* TiCrO3 [R32], +2% biaxial strain in the (0001) plane: GGA-PBE calculated band gap 0.00 eV
* BaSnNb2O6 [P4/mmm]: GGA-PBEsol density of states within about 0.2 eV of the Fermi level 0.308 states/eV per atom
* TaNb3P4 [Cc], Cc order with 38% unlike pairs: PET-OMAD-S+D3(BJ) (machine-learned potential) formation energy -1.14 eV/atom
* PbGe5C6 [P3m1]: GGA-PBEsol electron effective mass 0.39 m_e
* GeSi2O6 [C222], at 12 GPa: GGA-PBE lattice constant a 5.063 Å, density 3.050 g/cm³, mean distance to the nearest neighbour 1.619 Å
* HfSi [Cmcm]: GGA-PBE volume 20.1 Å³/atom [lab value: HfSi (Pnma): volume = 16.97 Å³/atom (diffraction)]
* K2Ti7Cr2O19 [C2/m]: r²SCAN largest spin moment on one atom 2.180 μB
* MnP-type NiSi [Pnma], -1% biaxial strain in the (010) plane: GGA-PBEsol lattice constant a 5.031 Å, lattice constant b 3.416 Å, lattice constant c 5.451 Å, density 6.154 g/cm³, mean distance to the nearest neighbour 2.260 Å, shortest distance from Ni to its first shell of neighbours 2.260 Å [lab value: NiSi (Pnma): a = 5.182, b = 3.334, c = 5.619 Å (powder X-ray diffraction, on the paper's own axes); unstrained NiSi (orthorhombic, Pnma): density = 5.92 g/cm³ (theoretical density)]
* HfMoO5 [Pmn21], +2.4% uniaxial strain along [010], other dimensions held: GGA-PBE mean distance to the nearest neighbour 1.898 Å, shortest distance from Mo to its first shell of neighbours 1.717 Å, longest distance from Mo to its first shell of neighbours 1.778 Å
* Hg2STe [R3m], +0.75% uniaxial strain along [11-20]: Stillinger-Weber (force field) energy relative to the unstrained cell 0.198 meV/atom, uniaxial stress, positive in tension 0.311 GPa
* gallium(III) phosphide (GaP): MS2 volume 20.7 Å³/atom [lab value: volume = 20.24 Å³/atom (diffraction)]
* Mn2PBr [R3m]: GGA-PBEsol magnetic moment 0.49 μB/atom
* Cd5SSe4 [R3m], +3% biaxial strain in the (001) plane, other dimensions held: GGA-PBEsol electron effective mass 0.05 m_e
* Ru3Co [P-6m2], -1% biaxial strain in the (0001) plane: PET-OMat-S (machine-learned potential) energy relative to the unstrained cell 4.673 meV/atom, mean in-plane stress, positive in tension -5.911 GPa
* In4S3Te3 [C2/m], +2% biaxial strain in the (100) plane, other dimensions held: r²SCAN+rVV10 density of states within about 0.2 eV of the Fermi level 0.098 states/eV per atom, energy relative to the unstrained cell 7.726 meV/atom, mean in-plane stress, positive in tension 2.144 GPa
* Ta3Sn [Pm-3n]: GGA-PBEsol volume 18.2 Å³/atom [lab value: volume = 18.36 Å³/atom (diffraction)]